Calculated properties

hexagonal cesium nickel chloride [P6₃/mmc, no. 194], (112̄0) face, 14.2-Å-thick slab | r2SCAN | largest spin moment on one atom 1.582 μB
monoclinic PdIr₄ [C2/m, no. 12], (100) face, 7.9-Å-thick slab | PET-OMat-S (machine-learned potential) | surface energy 2.43 J/m2
Au2Al, (001) film, about 9 Å thick | PBE | density of states within about 0.2 eV of the Fermi level 0.309 states/eV per atom
tetragonal HZO [I4₁/a, no. 88], (110) face, 3.6-Å-thick slab | LDA | ionization energy 6.50 eV
monoclinic Sn₂HfS₆ [C2/m, no. 12], 2D form, 1-layer slab | PBE+D3(BJ) | mean distance to the nearest neighbour 2.562 Å | height between the outermost atoms 2.973 Å | lattice constant a 3.641 Å | lattice constant b 19.04 Å
monoclinic ZrO2 [P21/c] | rigid-ion Morse (force field) | volume 11.8 Å³/atom; vs experimental value: volume 11.74 Å³/atom (diffraction)
tetradymite-type Sb2SeTe2 [R-3m], sheet, 2 layers | r2SCAN+D3(BJ) | ionization energy 4.80 eV
tetragonal GaIn₂Sb₃ [I4̄m2, no. 119], (100) face, 4.6-Å-thick slab | PBE | mean distance to the nearest neighbour 2.751 Å | distance between the film's outermost nuclei 3.264 Å | shortest distance between two atoms 2.652 Å
monoclinic Ge₄STe₃ [Pm, no. 6], As_Te (site 2 of 3), with 8.33% arsenic | PBEsol | lattice constant a 4.160 Å | lattice constant b 4.033 Å | lattice constant c 11.64 Å | mean distance from the doped site to its 6 nearest neighbours 2.726 Å | change in volume per atom -2.072 %
spinel Rh₂MgO₄ [Fd3̄m, no. 227], neutral v_Rh, supercell of 28 atoms | PBE | mean outward shift of the defect site's first shell of neighbours 0.181 Å | largest shift of a host atom 0.245 Å
monoclinic Sn₂GeSiO₈ [C2/m, no. 12] | LDA | hole mass (harmonic mean over directions) 1.318 m_e
cubic ZrGeSi₄N₈ [F4̄3m, no. 216] | PBEsol | longitudinal speed of sound in a polycrystal 9.493 km/s | transverse speed of sound in a polycrystal 5.269 km/s | elastic Debye temperature 826.9 K
monoclinic NiCoSi₄ [C2/m, no. 12], (001) face, 12.8-Å-thick slab | LDA | work function 5.24 eV
orthorhombic ZnCdO₂ [Pmn2₁, no. 31], neutral v_Zn, supercell of 32 atoms | PBEsol (remark: doubtful: the moment doesn't fit the electron count, so bands are partly filled on this k-mesh) | net spin moment of the cell 1.683 μB | largest spin moment on one atom 0.193 μB
HfTiO4 [I41md] | PBEsol | formation energy -3.37 eV/atom; vs experimental value: HfTiO4 (orthorhombic alpha-PbO2 type, disordered, Pbcn): formation enthalpy -2034 kJ/mol (powder, 298 K, oxide-melt solution calorimetry with tabulated oxide enthalpies)
orthorhombic GaAl₄In₃As₈ [Amm2, no. 38] | HSE03 | calculated band gap 1.65 eV
B1 aluminum arsenide | PBEsol | density of states within about 0.4 eV of the Fermi level 0.372 states/eV per atom
monoclinic BiSb₃Se₃Te₃ [Pm, no. 6], neutral Biᵢ, 40-site supercell, all Δμ = 0 relative to the elemental phases | PBE+D3(BJ) (remark: doubtful) | formation energy 2.08 eV
ilmenite magnesium metastannate, (0001) face, 14.1-Å-thick slab | PBEsol | surface energy 0.97 J/m2
monoclinic Sb₄Se₃Te₃ [Pm, no. 6], 2D form, N = 2 layers | HSE06 | calculated band gap 0.79 eV; vs experimental value: bulk Sb2Se1.5Te1.5 (alloy): optical gap 0.09 eV (optical properties)
cubic Bi₃LaSe₄ [Pm3̄m, no. 221] | PET-OMat-S (machine-learned potential) | formation energy -0.61 eV/atom
orthorhombic MoWO₆ [Amm2, no. 38] | LDA (remark: doubtful: it includes the strain energy of another functional's geometry) | formation energy -2.32 eV/atom
rhombohedral potassium metaantimonate [R3̄, no. 148] | PBE | formation energy -1.56 eV/atom
trigonal AlGaNP [P3m1, no. 156] | SevenNet-l3i5 (machine-learned potential) | volume 15.1 Å³/atom
orthorhombic AlIn₂As₂Sb [Imm2, no. 44], (010) face, 8.6-Å-thick slab | HSE06@PBE (remark: doubtful: the k-points may have missed a band edge, or a crossing of bands) | electron affinity 3.71 eV
Pb4SnSe5 [I4/mmm], (100) surface, 6.6 Å film | r2SCAN | work function 3.98 eV
orthorhombic NbTiO₄ [Cmmm, no. 65], (010) face, 10.2-Å-thick slab | PBE | density of states within about 0.2 eV of the Fermi level 0.600 states/eV per atom
tetragonal Li₅Cl₄Br [I4/mmm, no. 139], neutral v_Li (next to 6 Cl), 50-site supercell, all Δμ = 0 relative to the elemental phases | PBEsol | formation energy 4.68 eV
rhombohedral ScSbSe₂Te [R3m, no. 160], 2D form, N = 2 layers | PBE+D3(BJ) (remark: doubtful) | work function 3.83 eV
monoclinic NiFeB₂ [P2₁/m, no. 11], (010) face, 9.1-Å-thick slab | PET-MAD-S 1.6 (machine-learned potential) | surface energy 3.04 J/m2
monoclinic Nb₃AsP₂ [C2, no. 5], Se_P (site 2 of 3), substituted fraction x = 1/12 | r2SCAN | calculated gap between filled and empty levels 0.000 eV
GaGeTe, neutral Ga vacancy in a sheet, 24-atom cell | PBEsol (remark: doubtful) | net spin moment of the cell 0.333 μB | largest spin moment on one atom 0.062 μB